Benchmark for K3TmV2O8 (P-3m1)

### Lattice constant c
| source | value | notes |
|---|---|---|
| PBE+U | 7.662 Å | calculated |
| experiment | 7.609 Å | 293 K, diffraction |

### Lattice constant a
| source | value | notes |
|---|---|---|
| PBE+U | 5.971 Å | calculated |
| experiment | 5.883 Å | 293 K, diffraction |

### Volume
| source | value | notes |
|---|---|---|
| PBE+U | 16.9 Å³/atom | calculated |
| r2SCAN+rVV10 | 15.64 Å³/atom | calculated |
| DFT (r2SCAN) | 15.96 Å³/atom | calculated |
| experiment | 16.29 Å³/atom | 293 K, diffraction |